DFT results

LDA predicts that the monoclinic Ni₃Al₄(001) surface (space group #12) (9.1 Å thick film) has a D(E) averaged from about 0.2 eV below to about 0.2 eV above EF of 0.533 states/eV per atom. r2SCAN gives Cr substituting for W in WMo2 (space group P-3m1) (1 in 9) a ΔE_sub of 0.6 eV. HSE06@PBE gives a sheet of rhombohedral gallium(II) sulfide (GaS) (space group #166) (1 layer thick) a conduction band minimum below the vacuum level of 3.5 eV. r2SCAN predicts that hexagonal hafnium mononitride (HfN) (space group #194) (biaxially strained by -3% in the (0001) plane) has a D(E) averaged from about 0.4 eV below to about 0.4 eV above EF of 0.251 states/eV per atom. LDA predicts that tetragonal lithium gallium oxide (LiGaO₂) (space group #92) has a calculated band gap of 3.3 eV. Experiment gives LiGaO2 (Pna21) a band gap of 5.6 eV (powder, optical band gap). PET-OMat-S+D3(BJ) (machine-learned potential) gives a neutral zinc vacancy defect (v_{Zn}) in rhombohedral zinc silicon nitride (ZnSiN₂) (space group #160) (28-atom cell, chemical potentials of the pure elements) a defect formation enthalpy ΔHf of 3.6 eV. r2SCAN gives tin-site iron (Fe_{Sn}) in trigonal SnPtSe₄ (space group #164) (1/4 substitution) (remark: doubtful: it includes the strain energy of another functional's geometry) a ΔE_sub of 1.1 eV. PBEsol predicts that a neutral iodine interstitial (Iᵢ) in B1 potassium iodide (simulation box of 32 atoms) has a M_tot per cell of 1 μ_B and a largest atomic spin magnetic moment of 0.299 μ_B. LDA gives the trigonal Zn₄S₃Se(112̄0) surface (space group #156) (7.6 Å thick film) a valence band maximum below the vacuum level of 6.2 eV. PBE gives a neutral O interstitial in NbWMoSi6 (space group Fmm2) (27-atom cell) a D(E) averaged from about 0.4 eV below to about 0.4 eV above EF of 0.259 states/eV per atom. r2SCAN gives CsCl-type AlRu a calculated band gap of 0.0 eV. As measured, it has a band gap of 0 eV (metallic, no gap). r2SCAN gives the chalcopyrite copper gallium disulfide(110) surface (11.3 Å thick film) a surface energy of 0.5 J/m2. PBEsol gives a neutral Zr vacancy in ZrTiH2 (space group Pmmm) (32-atom cell, from the pure elements) a defect formation enthalpy ΔHf of 2.5 eV. PBEsol gives OsRuB4 (space group Pmm2) a D(E) averaged from about 0.2 eV below to about 0.2 eV above EF of 0.213 states/eV per atom, a G_VRH of 178.2 GPa and a VRH-averaged elastic modulus E of 450.2 GPa. PBE gives the tetragonal GeSc₂Te₄(100) surface (space group #119) (11.7 Å thick film) a conduction band minimum below the vacuum level of 4.3 eV. optB86b-vdW gives the orthorhombic TaWSi₄(010) surface (space group #65) (8.0 Å thick film) an electron work function of 4.4 eV.